Calculated properties

crystal & symmetry & case & method & remark & result & measured \\
\hline
ErMnSi & Pnma & - & DFT-r2SCAN & - & elastic shear modulus 61 GPa; Young's modulus 148 GPa & - \\
AcAg4Tl & F-43m & - & DFT-r2SCAN & - & elastic shear modulus 27 GPa; Young's modulus 72 GPa & - \\
BiMg2GaN4 & Pmn21 & - & DFT-HSE06 & - & theoretical energy band gap 1.6 eV & - \\
MgSb$_2$O$_6$ & P$\bar{3}$1m & temperature: 300 & DFT-HSE06 & - & BTE-predicted c-direction phonon thermal conductivity κ$_{ph}$ at 300 K in HSE06 6.74 W/mK & - \\
Th$_2$N$_2$S & P$\bar{3}$m1 & - & DFT-HSE06 & - & theoretical min. direct gap 2.60 eV & - \\
Ba$_2$BiO$_4$ & I4/mmm & - & DFT-r2SCAN & - & bulk modulus B 98 GPa & - \\
Ca$_2$Ge$_3$O$_8$ & C2/m & - & DFT-r2SCAN & - & theoretical min. direct gap 4.23 eV & - \\
Zr$_4$CN$_3$ & R$\bar{3}$m & - & DFT-r2SCAN & - & relative spread of the superconducting gap over the Fermi surface (r2SCAN, with any SOC correction) 50 %; clean-limit London penetration depth (r2SCAN, with any spin-orbit correction) 37 nm; clean-limit coherence length (r2SCAN, with any SOC correction) 92 nm; electron–phonon coupling constant times mean square phonon energy (r2SCAN, including any spin–orbit correction) 1116 meV²; Allen-Dynes logarithmic average frequency ω$_{ln}$ (r2SCAN, any SOC correction included) 31.6 meV & - \\
CuNbO$_3$F & P$\bar{1}$ & - & r2SCAN+U+rVV10 & - & theoretical energy band gap 2.5 eV & - \\
Nd3In4Ge & I4/mcm & - & DFT-r2SCAN & - & volume 27 Å^3/atom & - \\
spinel ZnIn$_2$O$_4$ & Fd$\bar{3}$m & - & MPB, on r2SCAN with the gap of HSE06 & - & smallest centre-to-centre separation of a waveguide pair at λ = 633 nm 1148 nm & - \\
Ta$_{11}$W$_5$ & Pm & - & r2SCAN+rVV10, from the optical spectrum & - & Drude plasma energy ħω_p 7.23 eV & - \\
Na2Ba2In & P4/mbm & - & DFT-r2SCAN & - & largest local moment 0.06 Bohr magnetons; magnetization 0.00 T; absolute DOS spin polarization at E$_F$ 0.00 % & - \\
Rb5Bi2Sb2 & C2/m & - & r2SCAN+rVV10, from the Fermi surface & - & mean plasma energy ħω_p 1.07 eV & - \\
Fe$_4$CoGe (110) surface & P4/mmm & - & DFT-r2SCAN & - & workfunction 4.7 eV & - \\
Tb$_3$InC & Pm$\bar{3}$m & - & DFT-r2SCAN & 4f moments left out & total magnetic moment per atom 0.0 Bohr magnetons per atom & - \\
CaMnSnO$_4$ & Imma & - & r2SCAN+U & - & volume 14 Å^3/atom & - \\
SrIn$_2$P$_2$ & P6$_3$/mmc & - & DD-r2SCANH with spin-orbit coupling & - & DD-r2SCANH minimum direct gap minus fundamental gap 0.00 eV & - \\
pyrophanite (MnTiO3) & R-3 & - & r2SCAN+U & - & volume 11 Å^3/atom & volume 10.89 Å³/atom (diffraction) \\
K5AsS4Br2 & Amm2 & - & r2SCAN with independent particles and HSE06's gap, where absorption reaches 1 per μm & 0.50 eV above the gap & photon energy at which the absorption coefficient reaches 1 μm⁻¹ 3.88 eV & - \\
RbBaMn4As4 & P4/mmm & - & DFT-r2SCAN & - & total magnetic moment per atom 0.0 Bohr magnetons per atom & - \\
ordered ZnTe$_{0.8}$Se$_{0.2}$ & P3m1 & - & G0W0 with spin-orbit coupling & - & theoretical energy band gap 1.5 eV & - \\
In$_2$V$_2$O$_7$ & I4$_1$md & - & HSE06, on the structure from r2SCAN+U, of the electrons alone, at long wavelengths & - & real part of the refractive index 2.431; birefringence Δn 0.054 & - \\
zircon-type LuVO$_4$ & - & - & r2SCAN+D4 & - & bulk modulus B 153 GPa & bulk modulus 147 GPa (powder, high-pressure X-ray diffraction in methanol-ethanol) \\
hexagonal WSi$_2$ (0001) surface & P6$_2$22 & - & DFT-r2SCAN & - & specific surface energy 2.0 J/m2 & - \\
S$_4$N$_2$ (100) surface & P4$_2$nm & - & DFT-r2SCAN & - & specific surface energy 0.0 J/m2 & - \\
Ba3Tl4Pb7 & C2/m & - & DFT-r2SCAN & - & total magnetic moment per atom 0.0 Bohr magnetons per atom & - \\
BaCoRuP$_2$ & I$\bar{4}$m2 & - & r2SCAN+rVV10 & - & ΔE$_f$ -1.0 eV per atom & - \\
Fe$_2$WO$_6$ & P4$_2$/mnm & - & Boltzmann equation in r2SCAN+U & without scattering by spins & lattice thermal conductivity anisotropy κ$_{max}$/κ$_{min}$ at 300 K (r2SCAN+U, BTE) 1.12; lattice thermal conductivity along the least conductive direction at 300 K (BTE, r2SCAN+U) 6.84 W/mK; r2SCAN+U BTE lattice thermal conductivity κ$_{lat}$ at 300 K, averaged over x, y and z 7.38 W/mK; orientationally averaged lattice contribution to the thermal conductivity for a crystallite size of 50 nm at 300 K (DFT+U, r2SCAN functional) 4.3 W/mK & - \\
chalcopyrite AgAlTe$_2$ & - & - & DFT-r2SCAN & - & high-frequency dielectric constant ε$_∞$ (r2SCAN) 7.60 & - \\
alpha-Si$_3$N$_4$ & P31c & - & DFT-r2SCAN & - & elastic shear modulus 145 GPa; Young's modulus 362 GPa & Young's modulus 310 GPa (α, ceramic); Si3N4 (phase not stated): shear modulus 123 GPa (ceramic, hot-pressed) \\
inverse perovskite La$_3$InO & - & - & anisotropic Eliashberg theory in r2SCAN & - & anisotropic Migdal–Eliashberg critical temperature T$_c$ (r²SCAN, SOC-corrected where applicable) 0.0 K & - \\